Simulation summary

cubic Li2ICl in Fd-3m, no. 227; r²SCAN+rVV10; net magnetic moment 0.0 μB/atom
tetragonal Mg4P2Te in I-4m2, no. 119; a calculation of effective masses (r²SCAN on HSE06's structure, without spin-orbit coupling); mean hole mass in r2SCAN 0.86 mₑ; density-of-states mass of the electrons 0.56 mₑ; electron mass in the lightest direction 0.32 mₑ; electron mass in the heaviest direction 0.56 mₑ; electrons' distance to the next band at their edge 0.26 eV; density-of-states mass of the holes 3.11 mₑ
rhombohedral CsBiF6 (cesium hexafluorobismuthate) in R-3, no. 148, gap: G0W0; the Bethe-Salpeter equation (on r²SCAN's bands, from G0W0's gap); calculated photon energy of the first bright exciton (counted from G0W0's gap) 5.02 eV
tetragonal InNaS2 in I-42d, no. 122; r²SCAN; volume 26 Å³/atom; vs measured: InNaS2 (R-3m): volume = 20.76 Å³/atom (diffraction)
orthorhombic RbBr2Cl in Pnma, no. 62; r²SCAN+rVV10; density 3.68 g/cm³; energy above competing phases -12 meV/atom; cohesive energy 2.47 eV/atom
tetragonal Bi2O2Se (bismuth oxyselenide) in I4/mmm, no. 139; r²SCAN; volume 19 Å³/atom; vs measured: volume = 18.49 Å³/atom (diffraction)
rhombohedral Cu3K3P2 in R-3m, no. 166; r²SCAN+rVV10; lowest optical vibration at Γ 85 cm⁻¹; highest vibration at Γ, with the longitudinal shift 389 cm⁻¹
monoclinic TcCa2AgO6 in P21/c, no. 14, temperature: 300; Boltzmann equation in PET-MAD, on a structure that the potential relaxed and DFT didn't; mean lattice thermal conductivity at 300 K by the Boltzmann equation in a learned potential 1.64 W/(m K); lattice thermal conductivity in its best direction at 300 K by the Boltzmann equation in a learned potential 1.78 W/(m K); lattice thermal conductivity in its worst direction at 300 K by the Boltzmann equation in a learned potential 1.48 W/(m K); ratio of the best direction's lattice thermal conductivity to the worst's at 300 K by the Boltzmann equation in a learned potential 1.20; mean lattice thermal conductivity with one isotope of each element at 300 K by the Boltzmann equation in a learned potential 1.64 W/(m K); mean width of the phonons, as a share of their frequency, at 300 K by the Boltzmann equation in a learned potential 5.9 %